Calculated properties

Compound & Symmetry & Method & Remark & Result & measured \\
\hline
SnCGe2 & P-4m2 & PBEsol & - & crystal density 5.966 g/cm³; mean nearest-neighbor separation 2.216 Å; lattice constant a 3.556 Å; unit-cell parameter c 6.074 Å; ⟨dNN⟩ (C site, 4-fold coordination) 2.066 Å & - \\
Cu1 In6 Ni2 Pd3 & R3̄, No. 148 & r2SCAN & - & crystal density 8.652 g/cm³; mean nearest-neighbor separation 2.613 Å; lattice constant a 7.059 Å; unit-cell parameter c 15.87 Å; ⟨dNN⟩ (Ni site, 8-fold coordination) 2.641 Å & - \\
As2 O6 Sr1 & P3̄1m, No. 162 & PBEsol & - & crystal density 4.894 g/cm³; mean nearest-neighbor separation 1.927 Å; lattice constant a 4.902 Å; unit-cell parameter c 5.436 Å; ⟨dNN⟩ (Sr site, 6-fold coordination) 2.510 Å & a = 4.85, c = 5.41 Å (PbSb2O6 type) \\
Cl6 Li1 Re1 & C2/m, No. 12 & rVV10 & - & crystal density 3.658 g/cm³; mean nearest-neighbor separation 2.358 Å; lattice constant a 6.174 Å; b 10.49 Å; unit-cell parameter c 6.083 Å; conventional-cell β 110.7 degrees & - \\
Pb5Ge3Si2 & R3m & r2SCAN & - & crystal density 7.600 g/cm³; mean nearest-neighbor separation 2.666 Å; lattice constant a 3.713 Å; unit-cell parameter c 71.92 Å; ⟨dNN⟩ (Pb site, 4-fold coordination) 3.372 Å & - \\
C2 Hf3 N2 Nb1 & P6̄m2, No. 187 & r2SCAN & - & crystal density 11.96 g/cm³; mean nearest-neighbor separation 2.238 Å; lattice constant a 3.152 Å; unit-cell parameter c 10.98 Å; ⟨dNN⟩ (Nb site, 6-fold coordination) 2.234 Å & - \\
Ag2Al2Se3S & C2 & r2SCAN & - & crystal density 4.734 g/cm³; mean nearest-neighbor separation 2.382 Å; lattice constant a 12.22 Å; b 5.978 Å; unit-cell parameter c 5.875 Å; conventional-cell β 118.3 degrees & - \\
YSc3P4 & Pm-3m & r2SCAN & - & crystal density 3.615 g/cm³; mean nearest-neighbor separation 2.713 Å; lattice constant a 5.426 Å; mean nearest-neighbour (NN) distance of scandium for a coordination number of 6 2.713 Å; mean nearest-neighbour (NN) distance of yttrium for a coordination number of 6 2.713 Å & - \\
F3 Na3 O3 Te1 & R3, No. 146 & r2SCAN & - & crystal density 3.764 g/cm³; mean nearest-neighbor separation 2.040 Å; lattice constant a 5.660 Å; average distance from the Na site to the atoms in its nearest-neighbour shell 2.622 Å & - \\
As1 Fe3 Pt3 Sb2 & P6̄, No. 174 & r2SCAN & - & crystal density 11.22 g/cm³; mean nearest-neighbor separation 2.522 Å; lattice constant a 6.636 Å; unit-cell parameter c 4.157 Å; ⟨dNN⟩ (Pt site, 10-fold coordination) 2.818 Å & - \\
Ag1 Br2 K3 & I4/mmm, No. 139 & HSE06 & - & crystal density 2.698 g/cm³; mean nearest-neighbor separation 3.337 Å; lattice constant a 4.809 Å; unit-cell parameter c 20.49 Å; ⟨dNN⟩ (K site, 6-fold coordination) 3.406 Å & - \\
NaCu2AsTe4 & I-42m & r2SCAN & - & crystal density 5.154 g/cm³; mean nearest-neighbor separation 2.646 Å; lattice constant a 6.479 Å; unit-cell parameter c 11.29 Å; ⟨dNN⟩ (Na site, 4-fold coordination) 3.006 Å & - \\
ordered VNi₂Al₁.₅Ga₁.₅ & I4/mmm, No. 139 & r2SCAN & - & crystal density 6.938 g/cm³; mean nearest-neighbor separation 2.516 Å; lattice constant a 3.851 Å; unit-cell parameter c 20.23 Å; mean nearest-neighbour (NN) distance of aluminum for a coordination number of 13 2.656 Å; mean nearest-neighbour (NN) distance of gallium for a coordination number of 13 2.657 Å & - \\
Cl3 Rb1 V1 & P6₃/mmc, No. 194 & r2SCAN & not the ground state; doubtful: the run may have ended in a false, metastable or unconverged electronic or spin state & crystal density 3.210 g/cm³; mean nearest-neighbor separation 2.675 Å; lattice constant a 7.123 Å; unit-cell parameter c 5.716 Å; mean nearest-neighbour (NN) distance of chlorine for a coordination number of 2 2.454 Å & a = 7.051, c = 5.985 Å (diffraction) \\
B2 Fe2 Ga1 & P2/m, No. 10 & r2SCAN & - & crystal density 7.378 g/cm³; mean nearest-neighbor separation 2.000 Å & - \\
H6 Ir1 K1 Na1 Rb1 & F4̄3m, No. 216 & r2SCAN & - & crystal density 3.949 g/cm³; mean nearest-neighbor separation 2.009 Å; lattice constant a 8.347 Å; ⟨dNN⟩ (Na site, 12-fold coordination) 2.982 Å & - \\